First-principles data

L10 VIr (P4/mmm), Fe substituting for Ir, 1 in 16 / r2SCAN+rVV10 / density of states within about 0.4 eV of the Fermi level 1.023 states/eV per atom
Ga5In3P7As (#25), neutral indium-site vacancy (site 1 of 3), 32-atom cell, from the pure elements / AM05 (remark: doubtful: it includes the strain energy of another functional's geometry) / defect formation energy 3.88 eV
La2YPt2 (P4/mbm), neutral La interstitial, 30-atom cell / HSE06 / density of states within about 0.4 eV of the Fermi level 0.705 states/eV per atom
Y2NiGe3 (P6/mmm), neutral Ge vacancy, 24-atom cell / LDA / density of states within about 0.4 eV of the Fermi level 0.486 states/eV per atom
TiVRhGa intermetallic (#216), (110) slab, 4.3 Å film / PBEsol+DMFT / largest lasting moment of a d shell in the paramagnet 2.782 μB / largest instantaneous moment of a d shell 3.111 μB
Cd4HgTe5 (I-4m2), (100) surface, 4.6 Å film / r2SCAN / surface energy 0.21 J/m²
yttrium hafnium zirconium nitride (YHf2Zr3N6) (#2), neutral antisite zirconium on the hafnium sublattice, 36-atom cell, from the pure elements / r2SCAN / defect formation energy -0.12 eV
ordered Mg0.75Zn0.25La (#123), neutral antisite zinc on the lanthanum sublattice (14-fold site), 32-atom cell / r2SCAN / mean outward shift of the defect site's first shell of neighbours -0.217 Å / largest shift of a host atom 0.461 Å
Cs2SnCl6 (P-3m1), (10-10) surface, 18.7 Å film / r2SCAN / surface energy 0.13 J/m²
strontium niobium oxide (SrNb5O8) (#83), neutral oxygen-site vacancy (site 1 of 2), 28-atom cell, from the pure elements / r2SCAN / defect formation energy 6.58 eV
AgGa4Al3 intermetallic (#12), (010) slab, 4.3 Å film / optB88-vdW (remark: doubtful: it includes the strain energy of another functional's geometry) / surface energy 0.72 J/m²
CuSiO3 (#51), calcium-on-copper substitution, 1 in 8 / rVV10 (remark: not the ground state) / calculated widest gap near the Fermi level 1.359 eV / calculated gap between filled and empty levels 0.521 eV [experiment: undoped CuSiO3 (dehydrated dioptase, R-3): band gap 3.52 eV (powder, 300 K, UV-VIS reflectance)]
La4RuCuAu2 intermetallic (#25) / r2SCAN+SOC / energy of formation -0.58 eV per atom
SnAsSe3 (#160), freestanding sheet, 2 layers / rev-vdW-DF2 / density of states within about 0.2 eV of the Fermi level 0.524 states/eV per atom
Y4CSeS (#74) / r2SCAN / density 4.766 g/cm³ / mean distance to the nearest neighbour 2.587 Å / lattice constant a 7.664 Å / lattice constant b 11.05 Å / lattice constant c 7.880 Å / mean distance from S to its 6 nearest neighbours 2.766 Å
LaNiCu2 intermetallic (#2), (001) slab, 6.0 Å film / r2SCAN+rVV10 / surface energy 1.52 J/m²
La8As5S3 (#166) / optB88-vdW / density of states within about 0.4 eV of the Fermi level 0.306 states/eV per atom
niobium silicide (Nb5Si3) (#69), yttrium-on-niobium substitution (site 3 of 3), 1 in 20 / r2SCAN+SOC / density of states within about 0.4 eV of the Fermi level 0.364 states/eV per atom
zirconium niobium carbide (Zr3NbC4) (#65), boron-on-carbon substitution (next to 2 Nb and 4 Zr), 12.5% B / HSE06 / density of states within about 0.4 eV of the Fermi level 0.145 states/eV per atom
ScPtGe (Pnma), neutral Pt-on-Ge antisite, 24-atom cell / SOGGA / density of states within about 0.4 eV of the Fermi level 0.494 states/eV per atom
WIr2Al intermetallic (#123), (110) slab, 10.0 Å film / r2SCAN / calculated band gap 0.00 eV
aluminum nitride (AlN) (#225), chlorine-on-nitrogen substitution, 3.7% Cl / MVS / net spin moment of the cell 1.997 μB / largest spin moment on one atom 0.114 μB
titanium tantalum aluminum carbide (TiTa5Al2C4) (#156) / HISS / density of states within about 0.4 eV of the Fermi level 0.201 states/eV per atom
L12 Pt3Ag (Pm-3m), Au substituting for Pt, 1 in 24 / r2SCAN / density of states within about 0.4 eV of the Fermi level 0.802 states/eV per atom
rubidium potassium lead iodide (RbKPb2I6) (#146), tellurium-on-iodine substitution (site 1 of 2), 1 in 18 / PBEsol+D3(BJ) (remark: doubtful: it includes the strain energy of another functional's geometry) / substitution energy 2.74 eV
vanadium tungsten silicide (V2WSi6) (#21), neutral antisite vanadium on the silicon sublattice (10-fold site), 36-atom cell / vdW-DF2 / density of states within about 0.4 eV of the Fermi level 0.429 states/eV per atom
Rh5Al intermetallic, slab cut parallel to the (101) plane, about 11 Å thick ({331} on the underlying cubic axes), with Co for the outermost Rh / PBEsol / density of states within about 0.2 eV of the Fermi level 1.346 states/eV per atom / spin polarisation near the Fermi level -13.01 % / largest spin moment on one atom 2.001 μB
strontium lead selenide (Sr4PbSe5) (#87), (100) slab, 9.8 Å film / PBEsol+D3 / calculated smallest direct gap 2.132 eV
Hf2PtAu, (001) film, about 13 Å thick (on the ordered crystal's own axes), with Zr for the outermost Hf / HSE06 / calculated band gap 0.00 eV
UAl2 (Fd-3m), Lu substituting for U, 1 in 8 / MACE-MPA-0 (machine-learned potential) / substitution energy -0.85 eV
HfPd3Te7Se (P3m1) / rVV10 / density of states within about 0.4 eV of the Fermi level 0.481 states/eV per atom
Ta2NbMo8 intermetallic (#12), (001) slab, 13.7 Å film / r2SCAN / calculated band gap 0.00 eV